compound & space group & case & lab value & method & remark & result \\
\hline
half-Heusler VFeSb & - & - & - & WC & - & shear modulus (VRH average) 62.90 GPa; modulus of elasticity (Hill average) 168.8 GPa; C11 307.9 GPa; C12 112.7 GPa; C44 46.53 GPa \\
B2 ZrRu & Pm-3m & at 3 gigapascals & - & DFT (PBE) & - & DOS near E$_F$ (about ±0.2 eV) 0.306 states/eV per atom; mean Fermi velocity ⟨v$_F$⟩ 6.120 10⁵ m/s; free-carrier plasma energy averaged over all directions 4.834 eV; (ρλ)_avg over directions 16.39 10⁻¹⁶ Ω m² \\
Sn$_2$HgSe$_3$ & P-3m1 & - & - & PET-OMat-S (machine-learned potential) & - & shear modulus (VRH average) 5.96 GPa; modulus of elasticity (Hill average) 16.93 GPa; C11 51.65 GPa; C12 29.09 GPa; C13 27.42 GPa; C33 49.74 GPa \\
Ge$_2$SSe$_3$ & C2 & uniaxial [001] strain of +0.8% & - & PET-MAD-S 1.6 (machine-learned potential) & - & mean atomic volume 27.2 Å³ per atom \\
MoPI & P-6m2 & at 1.5 GPa & - & PBE+D3(BJ) & - & cell parameter a 3.335 Å; cell length c 12.12 Å; ρ$_{calc}$ 7.219 g/cm3; average distance from each atom to its closest neighbor 2.604 Å; smallest first-neighbour distance of molybdenum 2.426 Å; longest Mo bond length in the first coordination shell 2.782 Å \\
TaTiB$_2$ & R-3m & - & - & MACE-MPA-0 (machine-learned potential) & - & mean atomic volume 11.8 Å³ per atom \\
hexagonal BN & - & +2.4% uniaxial deformation along [11-20], cell otherwise fixed & BN (hexagonal (layered), P63/mmc): smallest direct gap 6.42 eV (film, 300 K, photocurrent excitation spectroscopy) & GFN1-xTB (tight binding) & - & computed minimum direct band gap 3.255 eV \\
Li$_5$NbO$_5$ & C2/m & - & - & HSE06@PBE & - & computed energy gap 5.12 eV \\
InPO$_4$ & P3$_1$21 & - & - & DFT (PBEsol) & - & computed minimum direct band gap 3.251 eV \\
NbSi$_3$C$_2$Ge$_2$ & Cm & - & - & PET-OMAD-S (machine-learned potential) & - & lowest ω$_{opt}$(Γ) (< 0 if imaginary) 63.75 cm^-1 \\
HfWO$_5$ & Pmc2$_1$ & - & - & DFT (PBEsol) & - & computed energy gap 2.24 eV \\
SnBiSbSe$_4$ & - & two-dimensional crystal & - & DFT (PBE) & - & lowest ω$_{opt}$(Γ) (< 0 if imaginary) 29.61 cm^-1 \\
alpha-GaAsO4 & P3121 & -1.5% biaxial strain in the (11-20) plane & unstrained GaAsO4 (P3121): volume 13.61 Å³/atom (173 K, diffraction) & MACE-MPA-0 (machine-learned potential) & - & mean atomic volume 14.8 Å³ per atom \\
FePtPdNi & Pmmm & at 16 gigapascals & - & DFT (PBE) & - & magnetization M 1.14 μB per atom \\
AgAl4 & P-6m2 & -1% biaxial strain in the (11-20) plane & - & PET-MAD-S 1.6 (machine-learned potential) & - & E$_{strain}$ 1.361 meV atom⁻¹; mean in-plane stress (negative in compression) -1.305 GPa \\
WMo2S6 & Cm & +3% biaxial strain in the (001) plane & - & GFN1-xTB (tight binding) & - & mean atomic volume 18.2 Å³ per atom \\
Ga$_2$NP & P-6m2 & - & - & rVV10 & - & mean atomic volume 18.9 Å³ per atom \\
Ge$_3$Si$_8$C & Cm & - & - & LDA+SOC & - & DOS near E$_F$ (about ±0.4 eV) 0.083 states/eV per atom \\
SiGe & R-3m & uniaxial [11-20] strain of +1% & Si0.5Ge0.5 (diamond-type random alloy, Fd-3m): highest zone-centre phonon 490 cm⁻¹ (film, 300 K, Raman scattering) & Tersoff (force field) & without LO-TO splitting & maximum zone-center phonon frequency (no LO-TO splitting) 501 cm^-1 \\
LaLuAl2O6 & P4/mmm & at 7.5 GPa & - & DFT (r2SCAN) & doubtful & directionally averaged hole effective mass (harmonic mean) 0.879 m0 \\
CsCl-type RuSi & Pm-3m & - & - & DFT (PBEsol) & without LO-TO splitting & maximum zone-center phonon frequency (no LO-TO splitting) 238 cm^-1 \\
MgSnO$_2$ & P4mm & - & - & PBE+D3(BJ) & - & mean atomic volume 17.1 Å³ per atom \\
Cr$_6$C$_5$ & C2/m & - & - & WC & - & mean atomic volume 9.0 Å³ per atom \\
Hf$_2$TiO$_6$ & P-3m1 & - & - & DFT (PBEsol) & - & mean atomic volume 10.2 Å³ per atom \\